Calculated properties

With DFT-PBE, we obtain for rock salt tantalum carbide (space group Fm-3m) (-1.5% [111] uniaxial strain) a calculated energy gap of 0.0 eV.

With DFT-PBE, we obtain for dihafnium sulfide (space group P6_3/mmc) (under biaxial strain of +0.5% in the (11-20) plane) a lattice parameter a of 3.396 Å, a length of lattice vector c of 11.87 Å, a theoretical density of 10.95 g/cc, an average nearest-neighbor distance of 2.640 Å, a shortest Hf–neighbor distance in the first coordination shell of 2.640 Å and a maximum first-shell bond length around hafnium of 2.644 Å. As measured, unstrained Hf2S (P63/mmc) has a = 3.377, c = 11.851 Å (powder, X-ray diffraction) and a density of 11 g/cm³ (x-ray).